Simulation summary

| compound | symmetry | theory | mean atomic volume [Å³/atom] | experimental value |
|---|---|---|---|---|
| Ca<sub>4</sub>Ni<sub>2</sub>CuC<sub>5</sub> | C2/m | r2SCAN | 15.8 | - |
| Y<sub>6</sub>NiBi<sub>2</sub> | P-62m | r2SCAN+rVV10 | 27.7 | - |
| CeRhH | Cmc2<sub>1</sub> | r2SCAN | 16.9 | - |
| FrLiI<sub>2</sub> | P4/nmm | r2SCAN+rVV10 | 41.5 | - |
| ScZr<sub>4</sub>Pt<sub>5</sub>Sn<sub>5</sub> | R3m | r2SCAN | 21.6 | - |
| SrGe5Br12 | C2/m | r2SCAN+rVV10 | 30.3 | - |
| Co2B | Pnma | r2SCAN | 8.7 | Co2B (I4/mcm): volume 8.85 Å³/atom (diffraction) |
| Ni<sub>15</sub>O<sub>16</sub> | R-3m | r2SCAN+U | 9.5 | - |